Q: What does PBEsol+DMFT give for Mg2NiAg (space group P4/mmm, #123)?
A: The largest paramagnetic-state d-shell local moment at long times is 0.078 Bohr magnetons, the max. d-shell μ_inst is 0.853 Bohr magnetons and the quasiparticle mass enhancement is 1.170.

Task: estimate the DFT-PBEsol result for In3NAsSb (space group P3m1, #156) (+1% uniaxial strain along [1-100]).
Answer: volume 25 Å³ per atom

Task: estimate the MS-B86bl result for Cu5Sn (space group F-43m).
Answer: E_form 0.0 eV atom⁻¹

Task: estimate the DFT-PBEsol result for W2CuPd3 (space group Pmm2, #25).
Answer: lowest optical-branch frequency at the BZ center (negative for an imaginary mode) 66.63 cm^-1

Task: estimate the DFT (r2SCAN) result for MgZn2Sc2O6 (space group R3m).
Answer: harmonic mean of the directional hole effective masses 1.035 mₑ

Q: What does DFT-PBEsol give for Ag3CuCl4 (space group I-42m, #121)?
A: The CBM effective mass is 0.20 mₑ.

Task: estimate the HSE06+D3 result for PdS2Cl6 (space group P-1).
Answer: distance from Cl to its farthest first-shell neighbor 2.298 angstrom

Q: What does hybrid DFT (HSE06) give for RbAgGaF6 (space group C2, #5)?
A: The calculated band gap is 0.0 eV.

Q: What does DFT (r2SCAN) give for CrCdAlF6 (space group P312)?
A: The largest local magnetic moment (spin contribution) is 2.570 Bohr magnetons.

Q: What does PET-MAD-S 1.6 (machine-learned potential) give for MoNb2Si2 (space group P4/mbm, #127)?
A: The bulk elastic modulus is 184 GPa.

Task: estimate the DFT (r2SCAN) result for BaMgAu2Al2 (space group P-3m1, #164) (remark: doubtful).
Answer: c-axis Drude plasma frequency 1.054 eV and ρ × λ parallel to the c axis 266.9 10⁻¹⁶ Ω m²

Q: What does ωB97X give for Ba5AsP7 (space group Cm, #8)?
A: The calculated band gap is 5.6 eV.

Task: estimate the OFR2 result for C49 TiSi2 (space group Cmcm, #63) (-2% biaxial strain in the (100) plane).
Answer: volume 14 Å³ per atom
In experiments on unstrained TiSi2 (Fddd), the volume is 14.14 Å³/atom (diffraction).

Q: What does DFT (r2SCAN) give for CaHfSe3 (space group P-1, #2) (remark: without LO-TO splitting)?
A: The maximum zone-center phonon frequency (no LO-TO splitting) is 224 cm^-1.

Q: What does hybrid DFT (HSE06) give for K2PtSb2 (space group Cmcm, #63)?
A: The E_form is -0.6 eV atom⁻¹.

Task: estimate the DFT-PBEsol result for RbGeSbBr6 (space group P312, #149) (+1% uniaxial strain along [0001]) (remark: without LO-TO splitting).
Answer: maximum zone-center phonon frequency (no LO-TO splitting) 191 cm^-1

Q: What does PET-OMat-S (machine-learned potential) give for Ba2SrPbSe4 (space group P2/m) (+0.75% biaxial strain in the (001) plane)?
A: The volume is 34 Å³ per atom.

Task: estimate the HSE06+BSE result for B-Ta2O5 (space group C2/c) (-0.5% biaxial strain in the (001) plane) (remark: doubtful: the reference from which the result counts may be unsound).
Answer: binding energy of the first direct exciton 0.526 eV

Q: What does DFT-PBEsol give for CsRbLi4BiSb (space group Pmm2, #25)?
A: The polycrystalline shear wave velocity is 1.608 km s⁻¹ and the elastic Debye temperature θ_D is 169.7 K.

Q: What does hybrid DFT (HSE06) give for Zn2STe (space group P-4m2, #115) (-0.8% uniaxial strain along [001])?
A: The calculated band gap is 1.9 eV.
Measurements on unstrained ZnS0.5Te0.5 (alloy) find a band gap of 2.36 eV.

Q: What does PET-OMAD-S (machine-learned potential) give for CaMg2Te3 (space group C2/m, #12)?
A: The volume is 27 Å³ per atom.

Task: estimate the DFT-PBEsol result for NbSi4GeC4 (space group Cm, #8).
Answer: DOS near E_F (about ±0.2 eV) 0.282 states/eV per atom, Hill shear modulus 84.68 GPa, isotropic Young's modulus in the Voigt–Reuss–Hill (VRH) scheme 218.6 GPa, VRH Poisson's ratio 0.291, speed of sound (longitudinal, polycrystalline) 8.156 km s⁻¹ and polycrystalline shear wave velocity 4.431 km s⁻¹

Task: estimate the PET-OMAD-S (machine-learned potential) result for Ga3AlSb4 (space group Amm2, #38) (+2.4% uniaxial strain along [001]).
Answer: lowest optical-branch frequency at the BZ center (negative for an imaginary mode) 43.03 cm^-1

Task: estimate the DFT (r2SCAN) result for Sr2Ag2AsPO8 (space group Amm2, #38) (+2% uniaxial strain along [010], other dimensions held).
Answer: lowest optical-branch frequency at the BZ center (negative for an imaginary mode) 35.39 cm^-1, average ε_∞ 3.269 and long-wavelength refractive index n_∞ averaged over polarisation directions 1.808

Task: estimate the DFT (r2SCAN) result for CsZn2BO3Cl2 (space group R32, #155).
Answer: volume 23 Å³ per atom

Task: estimate the DFT-PBEsol result for Cd4Co (space group I4/m).
Answer: bulk elastic modulus 70 GPa

Task: estimate the hybrid DFT (HSE06) result for ScGaAl2N4 (space group Pmm2) (+1% biaxial strain in the (001) plane).
Answer: calculated band gap 3.8 eV

Q: What does HISS give for CrB-type ScSi?
A: The lowest optical-branch frequency at the BZ center (negative for an imaginary mode) is 198.0 cm^-1.

Task: estimate the r2SCAN+rVV10 result for LaNiAl3 (space group I4mm).
Answer: volume 19 Å³ per atom

Task: estimate the PBEsol+DMFT result for MoW3 (space group Immm, #71) (on the lattice of TaW3).
Answer: largest paramagnetic-state d-shell local moment at long times 0.111 Bohr magnetons, max. d-shell μ_inst 1.719 Bohr magnetons and quasiparticle mass enhancement 1.027

Task: estimate the rev-vdW-DF2 result for VSnS3Se (space group Pm, #6).
Answer: DOS near E_F (about ±0.2 eV) 0.513 states/eV per atom, spin polarization near the Fermi level 64.60 % and largest local magnetic moment (spin contribution) 0.891 Bohr magnetons

Q: What does HSE06+BSE give for K2LuGaO4 (space group P2/m, #10)?
A: The RI at 589 nm (incl. excitons) is 1.967.